Within DFT-PBE, Y₃Cu₂Au (P3̄m1, #164) is found to have a computed energy gap of 0.00 eV. TaNbMoC2 (R3m) was studied in PET-OMat-S (machine-learned potential), where its Hill-averaged shear modulus GH equals 123.7 GPa, its Hill-averaged Young's modulus equals 321.1 GPa, its elastic tensor component C11 equals 459.3 GPa, its elastic tensor component C12 equals 145.5 GPa, its elastic tensor component C13 equals 188.0 GPa and its elastic tensor component C33 equals 426.5 GPa. Within GW (G₀W₀@PBE), GaAl₂P₂As (I4̄m2, #119) is found to have a computed energy gap of 2.13 eV. cubic BaF₂ (-2% biaxial strain in the (111) plane) was studied in WC, where its V/N equals 19.2 A^3/atom. In experiments on unstrained BaF2 (Fm-3m), the volume is 19.86 Å³/atom (diffraction). Within DFT-r2SCAN, Hf₂CuAl (P4/mmm, #123) is found to have a V/N of 17.5 A^3/atom. Within SCAN, rock salt RbCl (at 0.5 GPa) is found to have a V/N of 34.7 A^3/atom. When RbCl (Fm-3m) at ambient pressure is measured, the volume is 35.63 Å³/atom (diffraction). 3R-CaGe₂ (R3̄m, #166) was studied in PET-OMAD-S (machine-learned potential) (remark: without LO-TO splitting), where its highest optical phonon frequency at Γ equals 224 cm-1. rock salt MgSe was studied in DFT (LDA), where its V/N equals 19.6 A^3/atom. Within GW (G₀W₀@PBE), BaSe₃ (P4̄2₁m, #113) is found to have a computed Eg^dir of 1.966 eV. In experiments on BaSe3 (P-421m), the smallest direct gap is 1.7 eV (powder, optical absorption edge). Within PET-OMat-S+D3(BJ) (machine-learned potential), ZrNCl (R-3m) (at 3 GPa) is found to have a V/N of 16.2 A^3/atom. Measurements on ZrNCl (R-3m) at ambient pressure find a volume of 17.29 Å³/atom (diffraction). Al (Fm3̄m, #225) (+1% uniaxial strain along [001]) was studied in vdW-DF, where its in-plane ρ0 × λ (⊥ c) equals 5.053 10⁻¹⁶ Ω m², its c-axis resistivity scaling figure of merit (ρ0λ) equals 5.037 10⁻¹⁶ Ω m², its strain energy per atom equals 0.715 meV per atom and its σ_uniaxial (tensile > 0) equals 1.036 GPa. Within DFT-r2SCAN, TaNbC2 (P4/mmm) is found to have a mean density of states in a window of roughly ±0.2 eV centred on EF of 0.324 states/eV per atom and a Fermi-surface average of vF of 8.951 10⁵ m/s.